At the vdW-DF3-opt1 level, CrAs2 (P-6m2) shows a Voigt–Reuss–Hill shear modulus of 50.74 GPa, a Young's modulus (Voigt–Reuss–Hill average) of 131.2 GPa, an elastic stiffness c11 of 142.2 GPa, an elastic stiffness c12 of 75.36 GPa, an elastic stiffness c13 of 62.56 GPa and an elastic stiffness c33 of 305.8 GPa.

In the lab, C5H11NO5 (Cc) at ambient pressure shows a volume of 8.36 Å³/atom (122 K, diffraction). At the r2SCAN+D3(BJ)-ATM level, C₅H₁₁NO₅ (Cc) (P = 4 GPa) shows a V/N of 7 Å³/atom.

Experimentally, unstrained Mg2SiO4 (forsterite, Pnma) has a band gap of 8.4 eV (single crystal). According to DFT (r2SCAN), modified spinel Mg₂SiO₄ ((001) plane strained biaxially by +3.6%, remaining dimensions unchanged) has a computed band gap of 5.1 eV.

At the SevenNet-l3i5 (machine-learned potential) level, Zr₄P₃O (Cmmm) shows a minimum optical phonon frequency ω_min at the Γ point (imaginary modes negative) of -156.8 cm⁻¹.

As measured, C20H10N4O2 (P-1) at ambient pressure has a volume of 10.30 Å³/atom (296 K, diffraction). At the r2SCAN+rVV10 level, C₂₀H₁₀N₄O₂ (P1̄) (P = 4 GPa) shows a V/N of 8 Å³/atom.

According to DFT (r2SCAN), YAuSnS₃ (Cmcm) ((001) plane strained biaxially by +1.5%, remaining dimensions unchanged) has a computed minimum direct band gap of 1.260 eV.

According to DFT (PBEsol), La₆CuAuAl₆Si₄ (P6̄2m) has a V/N of 22 Å³/atom.

At the DFT (PBEsol) level, Cu₅Zn₄Tl (P4/mmm) shows a V/N of 13 Å³/atom.

According to hybrid DFT (HSE06), TiW₂NiSi₄ (Pm) (uniaxially strained by +2.4% along [010], zero transverse strain) has a computed band gap of 0.0 eV.

According to DFT (r2SCAN), Mg2ZrTiO6 (R3) has a V/N of 11 Å³/atom.

At the LAK level, Pt2Si (P-62m) (+4.5% shear strain between [1-100] and [11-20]) shows an average DOS within approximately ±0.2 eV of the Fermi level of 0.193 states/eV per atom.

According to DFT (PBEsol), Pd₄Co₅ (I4/mmm) (spin-polarized, FM) has a V/N of 12 Å³/atom.